{"formula": "C1 N4 Si2", "sg": "Aea2, no. 41", "xc": "HSE06", "computed band gap [eV]": 5.77}
{"formula": "Ca4 O9 Ta2", "sg": "P3c1, no. 158", "xc": "r2SCAN", "computed band gap [eV]": 4.52}
{"formula": "chalcopyrite lithium gallium diselenide", "xc": "an optimally tuned hybrid with spin-orbit coupling", "computed band gap [eV]": 3.84, "measured": "band gap 3.4 eV (powder, optical band gap)"}
{"formula": "zinc-blende beryllium monosulfide", "sg": "F-43m, no. 216", "xc": "GW (G₀W₀@r2SCAN)", "computed band gap [eV]": 4.89, "measured": "band gap 5.5 eV"}